Simulation summary

ordered In0.5Ga0.5Te, sheet, bilayer, 0° twist, Te atop Te by SCAN (remark: doubtful) -> E_vac − E_VBM 5.43 eV
ordered In0.5Ga0.5Se0.5Te0.5, sheet, two monolayers stacked with a 180° twist, selenium above tellurium by PBE0@PBE (remark: doubtful) -> E_vac − E_VBM 5.36 eV
strontium peroxide (I4/mmm, #139) by r²SCAN -> mean atomic volume 13.9 A^3/atom [experimental value: volume = 13.76 Å³/atom (diffraction)]
PbSiSn2 (R3m) by TPSS (remark: doubtful: it includes the strain energy of another functional's geometry) -> heat of formation 0.27 eV per atom